{"formula": "ferrite (Fe)", "case": "(001) slab, 21.2 Å thick film", "xc": "r2SCAN+rVV10", "work function [eV]": 3.84, "experiment": "work function = 4.67 eV ((001) face)"}